Calculated properties

1. SnPbTeSe [#11]: r2SCAN formation enthalpy -0.46 eV per atom
2. CrLu$_2$O$_6$ [#121]: PET-MAD-S 1.6 (machine-learned potential) (remark: without LO-TO splitting) maximum zone-center phonon frequency (no LO-TO splitting) 952 1/cm
3. Pt$_2$MgBaSi [#119]: PET-MAD-S 1.6 (machine-learned potential) (remark: without LO-TO splitting) maximum zone-center phonon frequency (no LO-TO splitting) 293 1/cm
4. CsRbCa2Sb2 [P4mm]: WC (remark: doubtful) harmonic mean of the directional hole effective masses 2.775 mₑ
5. Sn2PtS3Se3 [Cm], -1% biaxial strain in the (001) plane: DD-r2SCANH calculated electronic band gap 1.66 eV
6. CuPt$_2$Co [#123]: EAM (force field) (remark: without LO-TO splitting) maximum zone-center phonon frequency (no LO-TO splitting) 245 1/cm
7. Ga2AlN3 [I-4m2], +0.8% uniaxial strain along [110]: HSE06 calculated direct band gap 3.721 eV [experiment: Ga2AlN3 (alloy, P63mc): band gap 4.09 eV (film, photoluminescence peak)]
8. Sn$_2$Sb$_2$Te$_5$ [#8]: r2SCAN mean atomic volume 34.1 Å³/atom
9. Sc2TiN [Immm]: PET-OMAD-S (machine-learned potential) lowest ω$_{opt}$(Γ) (< 0 if imaginary) 184.6 1/cm
10. kotulskite (PdTe) [P63/mmc]: r2SCAN density of states within about 0.2 eV of the Fermi energy 0.515 states/eV per atom, average v$_F$ 5.793 10⁵ m/s, unscreened plasma energy averaged over polarisation directions 5.578 eV, bare in-plane plasma frequency ω$_p$,ab 5.047 eV, c-axis Drude plasma frequency 6.512 eV, bulk resistivity × MFP, directional mean 10.50 10⁻¹⁶ Ω m²
11. TiCu$_2$BaS$_3$Se [#1]: PBEsol (remark: without LO-TO splitting) maximum zone-center phonon frequency (no LO-TO splitting) 435 1/cm
12. BeNaAs [#194]: PBEsol (remark: doubtful) average high-frequency dielectric constant 8.320, long-wavelength refractive index n$_∞$ averaged over polarisation directions 2.885